crystal	symmetry	system	method	remark	result	measured
MgPb2SnSe4	No. 10	-	HSE06 hybrid DFT	-	computed band gap 0.2 eV	-
Be3Cd2STe4	No. 8	-	GGA-PBEsol	-	volume 24 Å³/atom	-
SrCu2O4	No. 88	-	PET-OMat-S (machine-learned potential)	without LO-TO splitting	top optical phonon 642 cm-1	-
MoTe2	No. 187	-	HSE06 hybrid DFT	doubtful: it includes the strain energy of another functional's geometry	energy of formation -0.3 eV/atom	MoTe2 (P21/m): formation enthalpy -84 kJ/mol (powder, 298.15 K, quoted from O'Hare and Hope)
YbRu2P2	No. 139	-	HSE06 hybrid DFT	-	density of states within about 0.2 eV of the Fermi level 0.228 states/eV per atom	-
RuTe5	No. 65	at 1.5 GPa	rVV10	-	lowest optical phonon at the zone centre (negative if imaginary) -49.50 cm⁻¹	-
Cu2CdGeSe3Te	Cm	-	HSE06 hybrid DFT	-	volume 25 Å³/atom	-
Nb2GaC MAX phase	No. 194	-	GGA-PBEsol	-	volume 14 Å³/atom	-
InGa2PBi2	No. 156	-	GGA-PBEsol	-	density of states within about 0.2 eV of the Fermi level 0.162 states/eV per atom; shear modulus (Hill average) 18.50 GPa; Young's modulus (Hill average) 48.85 GPa; elastic constant C11 69.22 GPa; elastic constant C12 32.93 GPa; elastic constant C13 28.79 GPa	-
Cd2N2SeS5	P1	-	r2SCAN+D3(BJ)	-	mean distance from S to its nearest neighbour 1.696 Å	-
ordered Ga0.25In0.75As0.75Sb0.25	No. 8	-	r2SCAN meta-GGA	-	mean distance from the In site to its 4 nearest neighbours 2.679 Å	-
Sr6SiGeO2	Imm2	at 2 GPa	r2SCAN meta-GGA	-	longest distance from Ge to its first shell of neighbours 3.934 Å; change in volume -3.589 %	-
ordered Si0.25Sn0.25Ge0.5O2	No. 44	-	GGA-PBEsol	-	bulk modulus 229 GPa	-
ordered Mg0.8Cd0.2S	No. 160	-	PBE0+SOC	-	computed band gap 4.0 eV	-
LiFeBr4	No. 82	on the lattice of LiFeCl4	r2SCAN meta-GGA	-	largest spin moment on one atom 3.841 μB	-
Cd4SiGeO8	F-43m	-	MACE-MPA-0 (machine-learned potential)	-	volume 13 Å³/atom	-